We ran r2SCAN on LiBr·H2O (space group Cmcm) and found that its phonon cutoff frequency is 3577 cm⁻¹, its highest longitudinal-optic mode frequency at the Brillouin zone centre is 3577 cm⁻¹, its centroid of the phonon DOS is 808 cm⁻¹, its Debye temperature from the mean phonon frequency is 1551 K, its largest phonon DOS gap is 1819 cm⁻¹ and its zero-point energy (ZPE) is 150.3 meV/atom.

When SnSb4Te7 (space group P-3m1) is calculated with r2SCAN+rVV10 (remark: may be too low, without LO-TO splitting), the phonon cutoff frequency is 170 cm⁻¹.

When Y3Cu4Si4 (space group Immm) is calculated with r2SCAN, the phonon cutoff frequency is 402 cm⁻¹, the centroid of the phonon DOS is 198 cm⁻¹, the Debye temperature from the mean phonon frequency is 380 K, the largest phonon DOS gap is 54 cm⁻¹, the zero-point energy (ZPE) is 36.9 meV/atom and the specific heat c_v at 298 K is 0.397 J/(g K).

We ran r2SCAN on SrAl2SiO3N2 (space group P212121) and found that its phonon cutoff frequency is 1036 cm⁻¹, its highest longitudinal-optic mode frequency at the Brillouin zone centre is 1036 cm⁻¹, its centroid of the phonon DOS is 478 cm⁻¹, its Debye temperature from the mean phonon frequency is 918 K, its largest phonon DOS gap is 40 cm⁻¹ and its zero-point energy (ZPE) is 89.0 meV/atom.

We ran r2SCAN on T′-Pr2CuO4 (space group I4/mmm) and found that its phonon cutoff frequency is 588 cm⁻¹, its highest longitudinal-optic mode frequency at the Brillouin zone centre is 553 cm⁻¹, its centroid of the phonon DOS is 285 cm⁻¹, its Debye temperature from the mean phonon frequency is 547 K, its largest phonon DOS gap is 0 cm⁻¹ and its zero-point energy (ZPE) is 53.0 meV/atom. Measurements on Pr2CuO4 (I4/mmm) find a Debye temperature of 361 K (single crystal, calorimetric, small-mass calorimetry).

When DyBi2O4Br (space group P4/mmm) is calculated with r2SCAN, the phonon cutoff frequency is 583 cm⁻¹, the centroid of the phonon DOS is 252 cm⁻¹, the Debye temperature from the mean phonon frequency is 483 K, the largest phonon DOS gap is 0 cm⁻¹, the zero-point energy (ZPE) is 46.9 meV/atom and the specific heat c_v at 298 K is 0.236 J/(g K).

When Cs3Er2I9 (space group P63/mmc) is calculated with r2SCAN+rVV10, the phonon cutoff frequency is 170 cm⁻¹, the highest longitudinal-optic mode frequency at the Brillouin zone centre is 168 cm⁻¹, the centroid of the phonon DOS is 67 cm⁻¹, the Debye temperature from the mean phonon frequency is 129 K, the largest phonon DOS gap is 20 cm⁻¹ and the zero-point energy (ZPE) is 12.5 meV/atom.

We ran r2SCAN on CaPdF6 (space group P-31c) and found that its phonon cutoff frequency is 663 cm⁻¹, its highest longitudinal-optic mode frequency at the Brillouin zone centre is 663 cm⁻¹, its centroid of the phonon DOS is 296 cm⁻¹, its Debye temperature from the mean phonon frequency is 567 K, its largest phonon DOS gap is 204 cm⁻¹ and its zero-point energy (ZPE) is 55.0 meV/atom.

We ran r2SCAN+rVV10 on AgC2N3 (space group P3121) and found that its phonon cutoff frequency is 2388 cm⁻¹, its centroid of the phonon DOS is 589 cm⁻¹, its Debye temperature from the mean phonon frequency is 1129 K, its largest phonon DOS gap is 761 cm⁻¹, its zero-point energy (ZPE) is 109.5 meV/atom and its specific heat c_v at 298 K is 0.578 J/(g K).

We ran r2SCAN on ErS2 (space group P21/c) and found that its phonon cutoff frequency is 399 cm⁻¹, its centroid of the phonon DOS is 198 cm⁻¹, its Debye temperature from the mean phonon frequency is 380 K, its largest phonon DOS gap is 46 cm⁻¹, its zero-point energy (ZPE) is 36.8 meV/atom and its specific heat c_v at 298 K is 0.296 J/(g K).

When Li7UO6 (space group R3) is calculated with r2SCAN+U, the phonon cutoff frequency is 768 cm⁻¹, the highest longitudinal-optic mode frequency at the Brillouin zone centre is 740 cm⁻¹, the centroid of the phonon DOS is 386 cm⁻¹, the Debye temperature from the mean phonon frequency is 740 K, the largest phonon DOS gap is 36 cm⁻¹ and the zero-point energy (ZPE) is 71.7 meV/atom.

When C6H12MnN8O2 (space group C2/c) is calculated with r2SCAN+rVV10, the phonon cutoff frequency is 3380 cm⁻¹, the highest longitudinal-optic mode frequency at the Brillouin zone centre is 3380 cm⁻¹, the centroid of the phonon DOS is 1061 cm⁻¹, the Debye temperature from the mean phonon frequency is 2036 K, the largest phonon DOS gap is 832 cm⁻¹ and the zero-point energy (ZPE) is 197.4 meV/atom.

We ran r2SCAN on β-AgGaO2 and found that its phonon cutoff frequency is 765 cm⁻¹, its highest longitudinal-optic mode frequency at the Brillouin zone centre is 762 cm⁻¹, its centroid of the phonon DOS is 300 cm⁻¹, its Debye temperature from the mean phonon frequency is 575 K, its largest phonon DOS gap is 150 cm⁻¹ and its zero-point energy (ZPE) is 55.8 meV/atom.

When Li2NbO3 (space group C2/m) is calculated with r2SCAN, the phonon cutoff frequency is 762 cm⁻¹, the highest longitudinal-optic mode frequency at the Brillouin zone centre is 762 cm⁻¹, the centroid of the phonon DOS is 364 cm⁻¹, the Debye temperature from the mean phonon frequency is 698 K, the largest phonon DOS gap is 0 cm⁻¹ and the zero-point energy (ZPE) is 67.7 meV/atom.

We ran r2SCAN on Ba4Zr3O10 (space group I4/mmm) and found that its phonon cutoff frequency is 790 cm⁻¹, its centroid of the phonon DOS is 268 cm⁻¹, its Debye temperature from the mean phonon frequency is 515 K, its largest phonon DOS gap is 60 cm⁻¹, its zero-point energy (ZPE) is 49.9 meV/atom and its specific heat c_v at 298 K is 0.364 J/(g K).

We ran r2SCAN on Sc2CO (space group R-3m) (remark: may be too low, without LO-TO splitting) and found that its phonon cutoff frequency is 714 cm⁻¹.

We ran r2SCAN on InSe2O5F (space group C2221) and found that its phonon cutoff frequency is 906 cm⁻¹, its highest longitudinal-optic mode frequency at the Brillouin zone centre is 906 cm⁻¹, its centroid of the phonon DOS is 341 cm⁻¹, its Debye temperature from the mean phonon frequency is 655 K, its largest phonon DOS gap is 101 cm⁻¹ and its zero-point energy (ZPE) is 63.5 meV/atom.

When LiAlSi2O6 (space group C2/c) is calculated with r2SCAN, the phonon cutoff frequency is 1213 cm⁻¹, the highest longitudinal-optic mode frequency at the Brillouin zone centre is 1213 cm⁻¹, the centroid of the phonon DOS is 513 cm⁻¹, the Debye temperature from the mean phonon frequency is 983 K, the largest phonon DOS gap is 54 cm⁻¹ and the zero-point energy (ZPE) is 95.3 meV/atom.

We ran r2SCAN on HoOCl (space group P4/nmm) and found that its phonon cutoff frequency is 623 cm⁻¹, its highest longitudinal-optic mode frequency at the Brillouin zone centre is 587 cm⁻¹, its centroid of the phonon DOS is 254 cm⁻¹, its Debye temperature from the mean phonon frequency is 488 K, its largest phonon DOS gap is 116 cm⁻¹ and its zero-point energy (ZPE) is 47.3 meV/atom.

We ran r2SCAN on In2SnTeO8 (space group Cmmm) and found that its phonon cutoff frequency is 803 cm⁻¹, its highest longitudinal-optic mode frequency at the Brillouin zone centre is 798 cm⁻¹, its centroid of the phonon DOS is 373 cm⁻¹, its Debye temperature from the mean phonon frequency is 716 K, its largest phonon DOS gap is 0 cm⁻¹ and its zero-point energy (ZPE) is 69.4 meV/atom.

We ran r2SCAN+rVV10 on PtSe4 (space group P21/c) (remark: may be too low, without LO-TO splitting) and found that its phonon cutoff frequency is 262 cm⁻¹.

We ran r2SCAN on Pr(SO4)Cl (space group P21/c) and found that its phonon cutoff frequency is 1289 cm⁻¹, its highest longitudinal-optic mode frequency at the Brillouin zone centre is 1286 cm⁻¹, its centroid of the phonon DOS is 432 cm⁻¹, its Debye temperature from the mean phonon frequency is 829 K, its largest phonon DOS gap is 321 cm⁻¹ and its zero-point energy (ZPE) is 80.4 meV/atom.

When monoclinic Ga2Se3 is calculated with r2SCAN, the phonon cutoff frequency is 298 cm⁻¹, the highest longitudinal-optic mode frequency at the Brillouin zone centre is 298 cm⁻¹, the centroid of the phonon DOS is 159 cm⁻¹, the Debye temperature from the mean phonon frequency is 305 K, the largest phonon DOS gap is 20 cm⁻¹ and the zero-point energy (ZPE) is 29.6 meV/atom.

When CaTeO3 (space group P21) is calculated with r2SCAN, the phonon cutoff frequency is 806 cm⁻¹, the highest longitudinal-optic mode frequency at the Brillouin zone centre is 805 cm⁻¹, the centroid of the phonon DOS is 320 cm⁻¹, the Debye temperature from the mean phonon frequency is 614 K, the largest phonon DOS gap is 225 cm⁻¹ and the zero-point energy (ZPE) is 59.5 meV/atom.

When Sr3BiN (space group P63/mmc) is calculated with r2SCAN+rVV10, the phonon cutoff frequency is 532 cm⁻¹, the centroid of the phonon DOS is 159 cm⁻¹, the Debye temperature from the mean phonon frequency is 304 K, the largest phonon DOS gap is 89 cm⁻¹, the zero-point energy (ZPE) is 29.5 meV/atom and the specific heat c_v at 298 K is 0.239 J/(g K).

When Ca3P2 (space group Ia-3) is calculated with r2SCAN+rVV10, the phonon cutoff frequency is 341 cm⁻¹, the highest longitudinal-optic mode frequency at the Brillouin zone centre is 341 cm⁻¹, the centroid of the phonon DOS is 195 cm⁻¹, the Debye temperature from the mean phonon frequency is 375 K, the largest phonon DOS gap is 0 cm⁻¹ and the zero-point energy (ZPE) is 36.3 meV/atom.

When Heusler Ni2TiGa is calculated with r2SCAN, the phonon cutoff frequency is 278 cm⁻¹, the centroid of the phonon DOS is 175 cm⁻¹, the Debye temperature from the mean phonon frequency is 336 K, the largest phonon DOS gap is 22 cm⁻¹, the zero-point energy (ZPE) is 32.5 meV/atom and the specific heat c_v at 298 K is 0.397 J/(g K).

We ran r2SCAN+rVV10 on Bi3GaS6 (space group Cmc21) and found that its phonon cutoff frequency is 373 cm⁻¹, its highest longitudinal-optic mode frequency at the Brillouin zone centre is 373 cm⁻¹, its centroid of the phonon DOS is 167 cm⁻¹, its Debye temperature from the mean phonon frequency is 321 K, its largest phonon DOS gap is 15 cm⁻¹ and its zero-point energy (ZPE) is 31.1 meV/atom.

When BaZnBi2 (space group I4/mmm) is calculated with r2SCAN+rVV10 (remark: has imaginary modes; may be too low, without LO-TO splitting), the phonon cutoff frequency is 166 cm⁻¹.

When GaCl2 (space group Pnna) is calculated with r2SCAN+rVV10, the phonon cutoff frequency is 394 cm⁻¹, the highest longitudinal-optic mode frequency at the Brillouin zone centre is 394 cm⁻¹, the centroid of the phonon DOS is 150 cm⁻¹, the Debye temperature from the mean phonon frequency is 287 K, the largest phonon DOS gap is 160 cm⁻¹ and the zero-point energy (ZPE) is 27.8 meV/atom.

When LiInSi2O6 (space group C2/c) is calculated with r2SCAN, the phonon cutoff frequency is 1156 cm⁻¹, the highest longitudinal-optic mode frequency at the Brillouin zone centre is 1156 cm⁻¹, the centroid of the phonon DOS is 477 cm⁻¹, the Debye temperature from the mean phonon frequency is 916 K, the largest phonon DOS gap is 47 cm⁻¹ and the zero-point energy (ZPE) is 88.8 meV/atom.

When YFe2Si2 (space group I4/mmm) is calculated with r2SCAN, the phonon cutoff frequency is 442 cm⁻¹, the centroid of the phonon DOS is 240 cm⁻¹, the Debye temperature from the mean phonon frequency is 460 K, the largest phonon DOS gap is 53 cm⁻¹, the zero-point energy (ZPE) is 44.6 meV/atom and the specific heat c_v at 298 K is 0.429 J/(g K).